* GaCuSeTe (I2_12_12_1, orthorhombic): HSE06 calculated band gap 1.3 eV; vs experimental value: GaCuSeTe (I-42d): band gap 1.5 eV (film, optical transmittance and reflectance)
* BiSb2Te4 (R-3m, rhombohedral), neutral missing tellurium atom (V_Te) (6-fold site), 28-atom cell, from the pure elements: vdW-DF2 (remark: doubtful: it includes the strain energy of another functional's geometry) formation energy -1.0 eV
* SnAl3Pt4La2 (P-4m2, tetragonal), zinc substitutional on aluminum (Zn_Al) (4-fold site), 6.67% Zn: GGA-PBEsol density of states within about 0.4 eV of the Fermi level 0.604 states/eV per atom
* PtBa4O6 (R-3c, rhombohedral), rhodium substitutional on platinum (Rh_Pt), 1 in 4: GGA-PBEsol substitution energy -0.1 eV
* CuAu3Ag3 (Imm2, orthorhombic): EAM (force field) elastic Debye temperature 209.5 K
* O3-NiO2, atomically thin sheet, 3 layers: LDA hole mass (harmonic mean over directions) 3.544 m_e
* AlGaPtIrZr2 (Amm2, orthorhombic): r²SCAN volume 17 Å³/atom
* Sr2Cu2CoO2Se2 (I4/mmm), (100) surface, 7.8 Å film: GGA-PBEsol work function 3.8 eV
* AgAu3Sn4Sb4 (P-43m): GGA-PBEsol shear modulus (Hill average) 7.98 GPa, Young's modulus (Hill average) 23.12 GPa, highest zone-centre vibration of the computed cell 128.8 cm⁻¹, energy of mixing from AgSnSb and AuSnSb in the F-43m structure 0.503 meV/atom, Poisson's ratio (Hill average) 0.448, longitudinal speed of sound in a polycrystal 3.068 km/s
* Al2AgPtTi2 (P-6m2, hexagonal), (11-20) facet, 4.4 Å film: GGA-PBEsol work function 4.7 eV
* Bi5SbS3Te6 (Cm, monoclinic): r2SCAN+D3(BJ) hole mass (harmonic mean over directions) 0.523 m_e
* Pd2PtNi7Co2 (I4mm, tetragonal): HSE06 net magnetic moment 0.9 μB/atom